CNbSTa [Imm2] by DFT-PBE → formation energy per atom -0.68 eV per atom
Pt-Au compound PtAu [P-6m2] by DFT-r2SCAN → formation energy per atom 0.05 eV per atom
As2Ga3In3P2Sb2 [Pmm2], 1 + 1 superlattice by DFT-PBEsol → formation energy per atom -0.16 eV per atom
SSeTiW [P3m1] by PET-OMAD-S (machine-learned potential) → formation energy per atom -0.66 eV per atom
GeNiPtSi [P2_1], 2 + 2 superlattice by DFT-PBE (remark: doubtful: it includes the strain energy of another functional's geometry) → formation energy per atom -0.42 eV per atom
Bi2Te3 (dibismuth tritelluride), two-dimensional crystal by PET-OMat-S+D3(BJ) (machine-learned potential) → formation energy per atom -0.14 eV per atom
GeMoSiTi [P-6m2], 2 + 2 superlattice by DFT (LDA) (remark: doubtful: it includes the strain energy of another functional's geometry) → formation energy per atom -0.35 eV per atom
C2SbTa [P6_3mc] by vdW-DF2 (remark: doubtful: it includes the strain energy of another functional's geometry) → formation energy per atom 0.50 eV per atom
strontium calcium iron oxide (SrCaFe2O4) [P4/mmm], 1 + 1 superlattice by DFT-PBEsol → formation energy per atom -2.07 eV per atom
LiBiO3 [R-3c] by PW91 (remark: doubtful: it includes the strain energy of another functional's geometry) → formation energy per atom -1.27 eV per atom
NbS2Se2W [Pm] by r2SCAN+D3(BJ) → formation energy per atom -0.96 eV per atom
scandium aluminum indium nitride (ScAlIn2N4) [P2/m], 1 + 1 superlattice by PET-OMat-S (machine-learned potential) → formation energy per atom -0.55 eV per atom
scandium indium aluminum nitride (ScInAlN3) [Cm] by PET-OMat-S (machine-learned potential) → formation energy per atom -1.02 eV per atom
C4GePb2Si [P3m1], 1 + 1 superlattice by DFT-PBE → formation energy per atom 0.95 eV per atom
Sb2SeTe2, sheet by DFT-PBEsol (remark: doubtful: it includes the strain energy of another functional's geometry) → formation energy per atom -0.12 eV per atom
Al3AsSb2 [P3m1] by revPBE+D3(BJ) (remark: doubtful: it includes the strain energy of another functional's geometry) → formation energy per atom -0.08 eV per atom
FeB-type zirconium monosilicide by PET-OMat-S (machine-learned potential) → formation energy per atom -0.94 eV per atom; vs experiment: formation enthalpy = -35.3 kcal/mol (B27, 298 K)
Co-Pd-Pt-Ni compound Co2PdPtNi4 [P2/m], 1 + 1 superlattice by DFT-PBEsol → formation energy per atom 0.03 eV per atom
cubic barium zirconium oxide [Pm-3m] by MACE-MPA-0 (machine-learned potential) → formation energy per atom -3.38 eV per atom; vs experiment: formation enthalpy = -1780 kJ/mol (298 K, Barin's thermochemical tables)
cubic perovskite BaGeO3 [Pm-3m] by DFT-PBE → formation energy per atom -2.00 eV per atom
NbSSeTe2W [P3m1], 2 + 2 superlattice by PBE+D3(BJ) → formation energy per atom -0.53 eV per atom
PbSeSnTe [R3m] by MACE-MPA-0 (machine-learned potential) → formation energy per atom -0.43 eV per atom
HfSeTe, two-dimensional crystal by DFT-PBE (remark: doubtful: it includes the strain energy of another functional's geometry) → formation energy per atom -1.08 eV per atom
MgSn2I3Br3 [P31m], 1 + 1 superlattice by PBEsol+D3(BJ) (remark: doubtful: it includes the strain energy of another functional's geometry) → formation energy per atom -1.17 eV per atom
Y-Ir-Mg-Al compound Y2Ir2MgAl [Pmma], 1 + 1 superlattice by DFT-PBEsol → formation energy per atom -0.64 eV per atom
CN3Zr4 [C2/m] by DFT-PBEsol → formation energy per atom -1.74 eV per atom
Ru2Co2Zn2SiGe [P-4m2], 2 + 2 superlattice by SevenNet-l3i5 (machine-learned potential) → formation energy per atom -0.22 eV per atom
Ti-V-Co-Sn compound TiVCo4Sn2 [P4/nmm], 2 + 2 superlattice by DFT-PBEsol (remark: doubtful) → formation energy per atom -0.27 eV per atom
GeSiW [P4/mmm], 1 + 1 superlattice by DFT-r2SCAN (remark: doubtful: it includes the strain energy of another functional's geometry) → formation energy per atom -0.06 eV per atom
MoWGe2Si2 [P4mm], 1 + 1 superlattice by SevenNet-l3i5 (machine-learned potential) → formation energy per atom -0.22 eV per atom
orthorhombic palladium monogermanide by optB88-vdW → formation energy per atom -0.38 eV per atom
rubidium potassium niobium oxide (RbKNb2O6) [P4mm], 1 + 1 superlattice by DFT-PBEsol (remark: doubtful: it includes the strain energy of another functional's geometry) → formation energy per atom -2.64 eV per atom